Simulation summary

trigonal Ga₂SbB₃N₆ (space group P3m1) by PET-OMat-S (machine-learned potential) -> E_form -0.2 eV/atom
tetragonal PbCdPF (space group P4/nmm) by optB88-vdW -> E_form -1.0 eV/atom
hexagonal Th₂PdAu₃ (space group P-6m2) by MACE-MPA-0 (machine-learned potential) -> E_form -0.7 eV/atom
MnSb2O4 (space group P42/mbc) by PBE+U -> E_form -1.9 eV/atom
fluorite TiO2 (space group Fm-3m) by DFT-LDA (remark: doubtful: it includes the strain energy of another functional's geometry) -> E_form -3.2 eV/atom; vs observed: TiO2 (tetragonal (γ)): formation enthalpy -944 kJ/mol, or -3.26 eV/atom (298 K)
orthorhombic titanium orthosilicate (TiSiO₄) (space group Pmn2₁) by r2SCAN meta-GGA (remark: doubtful: it includes the strain energy of another functional's geometry) -> E_form -3.1 eV/atom
orthorhombic hafnium(IV) silicate (HfSiO₄) (space group Cmmm) by r²SCAN+rVV10 (remark: doubtful: it includes the strain energy of another functional's geometry) -> E_form -3.3 eV/atom; vs observed: HfSiO4 (I41/amd): formation enthalpy -2050 kJ/mol, or -3.542 eV/atom (powder, 298 K, drop solution calorimetry)
tetragonal GaIn₂P₃ (space group I-4m2) by GGA-PBEsol -> E_form -0.2 eV/atom
monoclinic ZnBi₂SnO₆ (space group Cm) by BLYP (remark: doubtful: it includes the strain energy of another functional's geometry) -> E_form -1.3 eV/atom
TaWS3Te (space group P3m1) by rev-vdW-DF2 -> E_form -0.8 eV/atom
hexagonal BaSrZr₂Te₆ (space group P-6m2) by revPBE (remark: doubtful: it includes the strain energy of another functional's geometry) -> E_form -1.1 eV/atom
Li2NbOsSe6 (space group R3) by RPBE (remark: doubtful: it includes the strain energy of another functional's geometry) -> E_form -0.4 eV/atom